Calculated properties

crystal  space group  case  experiment  functional  remark  top zone-centre optical mode [cm⁻¹]
orthorhombic AuPtSr₂  #38  -  -  r²SCAN  without LO-TO splitting  141
KTaF6  Fm-3m  -  -  LDA  without LO-TO splitting  714
cubic BiRb₂Cs  #225  -  -  HSE12s  without LO-TO splitting  70
hexagonal GaSi₅  #187  -  -  SevenNet-l3i5 (machine-learned potential)  without LO-TO splitting  344
tetragonal InK₂H₅  #123  -  -  LDA  without LO-TO splitting  1501
SbPO4  Cmcm  -  SbPO4 (monoclinic layered, P21/m): highest zone-centre phonon = 1053 cm⁻¹ (powder, 300 K, Raman scattering)  r2SCAN+D3(BJ)  without LO-TO splitting  1065
monoclinic HfLi₂Sr₂Se₅  #12  (001) biaxial strain, ε = -1%  -  GGA-PBEsol  without LO-TO splitting  428
tetragonal IrCo₃Nb₄  #139  -  -  GGA-PBEsol  without LO-TO splitting  278
monoclinic MgH₄O₂BrCl  #8  -  -  GGA-PBEsol  without LO-TO splitting  3436
tetragonal Nb₂HfN  #129  (001) biaxial strain, ε = +2%  -  PET-MAD-S 1.6 (machine-learned potential)  without LO-TO splitting  568
LaTaO4  I41/a  +1.2% biaxial strain in the (001) plane  unstrained LaTaO4 (P21/c): highest zone-centre phonon = 832 cm⁻¹ (polycrystal, 97.5% dense, infrared reflectivity fit)  GGA-PBEsol  without LO-TO splitting  800
tetragonal AlIn₂P₂As  #119  (001) biaxial strain, ε = +0.8%  -  GFN1-xTB (tight binding)  without LO-TO splitting  359
NbNi2Si2  I4/mmm  -  -  MACE-MPA-0 (machine-learned potential)  without LO-TO splitting  517
PbTe  P42/mnm  on the lattice of HgTe  unstrained PbTe (Fm-3m): highest zone-centre phonon = 31.69 cm⁻¹ (300 K, zone-centre TO phonon)  r²SCAN  without LO-TO splitting  182
rhombohedral ordered Cd₀.₂Zn₀.₈S₀.₈Se₀.₂  #160  -  -  Stillinger-Weber (force field)  without LO-TO splitting  459
tetragonal BiBaO₂I  #107  -  -  r²SCAN  without LO-TO splitting  399